Q: What does HSE06@PBE give for CaAl2ZrO6 in P4/mmm (on the lattice of SrAl2ZrO6)?
A: The theoretical E_g^dir is 4.365 eV.

Task: estimate the DFT (LDA) result for rock salt InN in Fm3̄m.
Answer: mean atomic volume 12 Å^3/atom
When InN (P63mc) is measured, the volume is 15.39 Å³/atom (diffraction).

Task: estimate the LDA (VWN) result for InS in C2/m (remark: doubtful: it includes the strain energy of another functional's geometry).
Answer: energy difference ΔE with respect to the P63/mmc phase -9.59 meV per atom

Task: estimate the PET-OMat-S (machine-learned potential) result for InAl₅N₆ in P3m1.
Answer: mean atomic volume 11 Å^3/atom

Task: estimate the r2SCANh result for ilmenite-type MgSnO₃ in R3̄.
Answer: theoretical E_g^dir 4.220 eV

Q: What does SCAN give for ZrNbNi₂ in Pm?
A: The D(E) averaged from about 0.2 eV below to about 0.2 eV above E_F is 0.951 states/eV per atom and the Fermi-surface average of v_F is 2.089 10⁵ m/s.

Q: What does DFT (PBE) give for Ag₂IBr in P4/mmm?
A: The E_form is -0.1 eV atom⁻¹.

Q: What does PET-OMAD-S (machine-learned potential) give for AgIn₂Sn₂ in I4/mmm (uniaxially strained by +2% along [110], zero transverse strain)?
A: The E_strained − E_unstrained is 1.718 meV per atom and the uniaxial stress (tension positive) is 1.129 GPa.

Task: estimate the DFT (PBEsol) result for InGaN2 in P-4m2 (+2% uniaxial strain along [110]).
Answer: unit-cell edge length a 3.361 angstrom, lattice constant c 4.752 angstrom, density ρ 6.579 g/cm³, mean nearest-neighbour (NN) spacing 2.020 angstrom, min. N–1NN distance 1.979 angstrom and largest N–ligand distance in the first coordination shell 2.144 angstrom

Q: What does DFT (PBE) give for CoPdGe₂ in Pmn2₁ ([100] axis strained uniaxially by -1.5%)?
A: The D(E) averaged from about 0.2 eV below to about 0.2 eV above E_F is 0.378 states/eV per atom.

Task: estimate the GFN1-xTB (tight binding) result for W₃MoSe₈ in P6̄m2 (biaxially strained by +1% in the (0001) plane, cell otherwise fixed).
Answer: average electron effective mass 1.01 m₀

Task: estimate the DFT (r2SCAN) result for NbWS2Te2 in P3m1 (-1% uniaxial strain along [1-100]).
Answer: D(E) averaged from about 0.2 eV below to about 0.2 eV above E_F 0.612 states/eV per atom